crystal  symmetry  system  experiment  method  remark  result
Sr3Cu2Fe2As4  P-3m1  Eu substituting for Sr (next to 6 As and 6 Cu), 1 in 9  -  GGA-PBEsol  -  a-axis length 4.080 Å; unit cell dimension c 15.63 Å; average nearest-neighbor distance at the 12-coordinate dopant site 3.176 Å; atomic volume change ΔΩ/Ω0 -0.661 %
GeSi2N4  Pm  -  -  GFN1-xTB (tight binding)  -  mean atomic volume 11.8 Å^3/atom
K2PtC6N6  P-31m  B_C center, 1 of 18 replaced  -  WC  -  theoretical largest energy gap near the Fermi level 4.348 eV; theoretical HOMO-LUMO energy gap ΔEHL 0.600 eV
Ti4CrCN4  C2/m  neutral V_Ti center (next to 2 C and 4 N), relative to the pure elements, supercell of 30 atoms  -  GGA-PBEsol  not the ground state  formation energy E_f 4.65 eV
Ga5N2As3  C2  neutral V_Ga center (site 1 of 3), 30-atom host supercell  -  r²SCAN  -  maximum change in position of a host atom 0.958 Å
BaBiCuS3  Cmcm  -  -  optPBE-vdW  -  strong-absorption onset (α = 10 μm⁻¹) 2.145 eV; R(589 nm) 33.66 %; index of refraction n for 589 nm light 3.704; extinction coefficient k at 589 nm 0.453; index of refraction n for 193 nm light 1.529; extinction coefficient k at 193 nm 1.877
HfAs  Cmcm  (001) face, thickness t = 4.4 Å  -  optB86b-vdW  doubtful: it includes the strain energy of another functional's geometry  surface energy γ 1.51 J/m²
CaGeO3 wollastonite  P-1  Pt_Ge center (site 2 of 3), 1 of 6 replaced  -  r2SCAN+rVV10  -  total spin magnetic moment of the cell 2 μB; largest single-site spin moment (m_max) 0.698 μB
La4PtNi3  Pmm2  -  -  r²SCAN  -  enthalpy of formation -0.51 eV/atom
Ta2Mo  P-3m1  -  -  vdW-DF3-opt1  doubtful: it includes the strain energy of another functional's geometry  enthalpy of formation -0.11 eV/atom
Sr2Ag2In  C2/c  (010) face, thickness t = 12.2 Å  -  HSE  -  N(E) within ~0.2 eV of EF 0.613 states/eV per atom
YScPt4Al2  P-6m2  neutral Al_Y center, 32-atom host supercell  -  SG4  -  N(E) within ~0.4 eV of EF 0.461 states/eV per atom
EuCo2P2  I4/mmm  -  a = 3.765, c = 11.348 Å (tetragonal ThCr2Si2-type, 300 K, diffraction)  GGA-PBEsol  -  a-axis length 3.804 Å; unit cell dimension c 9.669 Å
Ru4Co4NiRh3  Fmm2  -  -  GGA-PBEsol  -  net magnetic moment μ 0.52 μB per atom
Ca3Cu4Ga4  I-43m  (001) surface, 11.1 Å film  -  MACE-MPA-0 (machine-learned potential)  -  surface energy γ 0.95 J/m²
AuAlS2  R-3m  (11-20) face, thickness t = 12.3 Å  -  WC  -  electron affinity χ 4.19 eV